Relaxed structures from a DFT study of interstitial Cr in MoSi2 (P6222)

They can include metastable forms and reference structures, such as a clean host or a free molecule. Learned potentials proposed many of the starting structures, and made any amorphous part.

A periodic cell (CrMo24Si48, net moment 4 μB), relaxed in DD-RSH-CAM:
73
Lattice="0 -7.9397 -6.5772 0 -7.9397 6.5772 -9.1679 0 -6.5772" pbc="T T T"
Si -8.069 -8.579 -10.971
Mo -8.024 -9.917 -8.797
Si -8.04 -7.276 -8.783
Mo -5.732 -5.955 -8.766
Si -8.014 -4.598 -8.781
Si -5.708 -8.694 -8.645
Si -7.127 -13.035 -6.837
Mo -4.564 -11.808 -6.587
Si -6.866 -10.55 -6.56
Si -9.156 -9.253 -6.581
Si -4.561 -9.257 -6.556
Mo -6.873 -7.934 -6.57
Mo -2.295 -7.939 -6.571
Si -9.154 -6.648 -6.586
Si -4.572 -6.642 -6.59
Si -6.886 -5.269 -6.59
Mo -9.161 -3.971 -6.571
Mo -4.583 -3.976 -6.569
Si -6.898 -2.653 -6.555
Cr -5.719 -13.887 -5.479
Mo -8.116 -13.866 -4.372
Si -3.393 -11.272 -4.394
Si -8.069 -11.225 -4.395
Mo -1.147 -9.923 -4.392
Mo -5.751 -9.847 -4.363
Si -8.044 -8.581 -4.372
Si -3.452 -8.605 -4.415
Si -5.719 -7.263 -4.382
Si -1.136 -7.271 -4.388
Mo -8.027 -5.961 -4.399
Mo -3.437 -5.946 -4.398
Si -5.742 -4.646 -4.38
Si -1.165 -4.623 -4.38
Si -8.01 -3.304 -4.417
Si -3.416 -3.328 -4.372
Mo -5.713 -2.06 -4.362
Si -5.685 -15.531 -4.123
Si -5.792 -12.253 -4.116
Si -3.361 -7.334 -2.319
Si -8.102 -4.577 -2.317
Si -3.451 -15.252 -2.206
Mo -1.133 -13.894 -2.171
Si -3.424 -12.577 -2.206
Si -1.206 -11.25 -2.202
Mo -8.052 -9.928 -2.198
Mo -3.44 -9.935 -2.221
Si -5.697 -8.572 -2.175
Si -1.089 -8.602 -2.201
Si -8.05 -7.287 -2.176
Mo -5.733 -5.957 -2.192
Mo -1.16 -5.957 -2.172
Si -3.414 -4.624 -2.175
Si -5.769 -3.339 -2.173
Si -1.167 -3.316 -2.193
Mo -3.411 -1.982 -2.199
Si -5.753 -11.155 -2.066
Si -4.34 -6.838 -0.263
Si -0.002 -14.611 0.01
Si -2.304 -13.201 -0.01
Mo -0.047 -11.852 -0.02
Si -2.3 -10.597 -0.003
Si -4.59 -9.307 0.019
Mo -6.889 -8.037 -0.008
Mo -2.241 -7.999 -0.02
Si -2.292 -5.243 0.007
Si -2.286 -2.658 -0.01
Si -0.003 -1.312 -0.012
Mo -1.147 -9.923 2.184
Si -3.395 -8.62 2.186
Si -1.128 -7.285 2.196
Mo -3.342 -5.984 2.206
Si -1.157 -4.64 2.189
Si -1.129 -8.594 4.385

A periodic cell (CrMo24Si48, charge -2), relaxed in DD-RSH-CAM with forces of up to 0.13 eV/Å left:
73
Lattice="0 -7.9397 -6.5772 0 -7.9397 6.5772 -9.1679 0 -6.5772" pbc="T T T"
Cr -9.164 -7.923 -11.853
Si -7.598 -8.665 -10.751
Si -8.082 -7.278 -8.76
Mo -5.71 -5.944 -8.757
Si -7.985 -4.616 -8.781
Mo -7.967 -9.949 -8.704
Si -5.702 -8.582 -8.742
Si -9.037 -14.408 -6.8
Si -6.835 -13.203 -6.589
Mo -4.582 -11.908 -6.564
Si -6.855 -10.619 -6.566
Si -4.603 -9.24 -6.595
Mo -2.393 -7.996 -6.619
Mo -6.886 -7.925 -6.566
Si -4.591 -6.652 -6.591
Si -9.164 -6.643 -6.572
Si -6.882 -5.256 -6.589
Mo -9.163 -3.974 -6.597
Mo -4.584 -3.974 -6.57
Si -6.873 -2.632 -6.579
Si -5.636 -15.165 -4.406
Mo -7.941 -13.854 -4.354
Si -5.747 -12.552 -4.371
Si -8.002 -11.273 -4.385
Si -3.426 -11.265 -4.372
Mo -5.739 -9.919 -4.394
Si -3.536 -8.655 -4.398
Si -8.044 -8.595 -4.401
Si -5.734 -7.279 -4.397
Mo -8.026 -5.942 -4.396
Mo -3.509 -5.921 -4.383
Si -1.133 -4.661 -4.4
Si -5.779 -4.599 -4.392
Si -8.038 -3.284 -4.403
Si -3.391 -3.341 -4.391
Mo -5.661 -2.02 -4.388
Mo -1.239 -9.956 -4.347
Si -1.576 -7.229 -4.166
Si -3.476 -15.236 -2.196
Mo -1.158 -13.883 -2.241
Si -3.424 -12.574 -2.18
Si -1.194 -11.266 -2.203
Si -5.751 -11.247 -2.18
Mo -8.017 -9.935 -2.237
Mo -3.471 -9.941 -2.175
Si -5.699 -8.585 -2.194
Si -1.095 -8.603 -2.177
Si -8.009 -7.312 -2.238
Si -3.472 -7.301 -2.165
Mo -5.702 -5.938 -2.225
Si -7.972 -4.605 -2.216
Si -3.442 -4.611 -2.188
Si -5.73 -3.331 -2.189
Si -1.201 -3.336 -2.215
Mo -3.47 -2.002 -2.225
Mo -1.205 -5.933 -2.124
Si -0.126 -1.461 -0.21
Si -2.295 -13.25 -0.001
Mo -0.003 -11.902 -0.019
Si -2.288 -10.625 -0.009
Si -4.579 -9.227 -0.014
Si -0.004 -9.236 0.005
Mo -2.282 -7.955 0.013
Mo -6.769 -7.88 -0.044
Si -4.564 -6.638 -0.019
Si -2.313 -5.259 0.013
Si -2.329 -2.673 -0.012
Mo -1.145 -9.937 2.182
Si -3.437 -8.601 2.181
Si -1.126 -7.285 2.176
Mo -3.435 -5.961 2.184
Si -1.17 -4.601 2.192
Si -1.163 -8.57 4.344

A periodic cell (CrMo24Si48, charge -2, net moment 2 μB), relaxed in DD-RSH-CAM with forces of up to 0.14 eV/Å left:
73
Lattice="0 -7.9397 -6.5772 0 -7.9397 6.5772 -9.1679 0 -6.5772" pbc="T T T"
Si -7.67 -8.604 -10.715
Si -7.96 -4.616 -8.768
Mo -7.981 -9.941 -8.704
Si -5.695 -8.579 -8.743
Si -8.066 -7.26 -8.735
Mo -5.686 -5.933 -8.738
Si -9.028 -14.297 -6.833
Si -6.826 -13.198 -6.586
Mo -4.583 -11.907 -6.562
Si -6.853 -10.612 -6.567
Si -4.589 -9.237 -6.592
Mo -2.365 -7.99 -6.647
Mo -6.879 -7.923 -6.571
Si -4.569 -6.652 -6.581
Si -9.162 -6.649 -6.566
Si -6.869 -5.261 -6.574
Mo -9.159 -4.005 -6.601
Si -6.877 -2.627 -6.57
Mo -4.582 -3.971 -6.545
Cr -0.002 -7.932 -5.44
Si -5.663 -15.168 -4.388
Si -5.742 -12.554 -4.358
Si -7.994 -11.283 -4.39
Si -3.429 -11.264 -4.362
Mo -5.726 -9.918 -4.402
Si -3.511 -8.651 -4.385
Si -8.034 -8.594 -4.407
Si -5.723 -7.274 -4.396
Mo -8.026 -5.943 -4.395
Mo -3.48 -5.934 -4.373
Si -1.122 -4.68 -4.401
Si -5.779 -4.592 -4.383
Si -8.048 -3.263 -4.402
Si -3.391 -3.346 -4.384
Mo -5.693 -2.004 -4.378
Mo -7.936 -13.848 -4.314
Mo -1.238 -9.966 -4.318
Si -1.508 -7.282 -4.134
Mo -1.169 -13.869 -2.266
Mo -8.005 -9.953 -2.263
Si -3.474 -15.235 -2.204
Si -3.437 -12.576 -2.173
Si -1.215 -11.264 -2.192
Si -5.737 -11.243 -2.173
Mo -3.488 -9.948 -2.16
Si -5.701 -8.586 -2.202
Si -1.107 -8.62 -2.154
Si -8.024 -7.314 -2.24
Si -3.479 -7.302 -2.166
Mo -5.704 -5.931 -2.228
Si -7.972 -4.596 -2.227
Si -3.445 -4.619 -2.189
Si -5.729 -3.324 -2.19
Si -1.202 -3.347 -2.229
Mo -3.471 -2.01 -2.232
Mo -1.195 -5.941 -2.125
Si -0.136 -1.577 -0.249
Mo -6.801 -7.889 -0.068
Si -2.29 -13.253 0.008
Mo -0.008 -11.873 -0.024
Si -2.298 -10.619 0.005
Si -4.598 -9.227 -0.004
Si -0.005 -9.229 0.011
Mo -2.287 -7.956 0.008
Si -4.579 -6.644 -0.015
Si -2.315 -5.266 0.01
Si -2.34 -2.68 -0.014
Mo -1.145 -9.934 2.181
Si -3.449 -8.603 2.182
Si -1.134 -7.287 2.169
Mo -3.449 -5.96 2.175
Si -1.178 -4.594 2.188
Si -1.15 -8.569 4.339
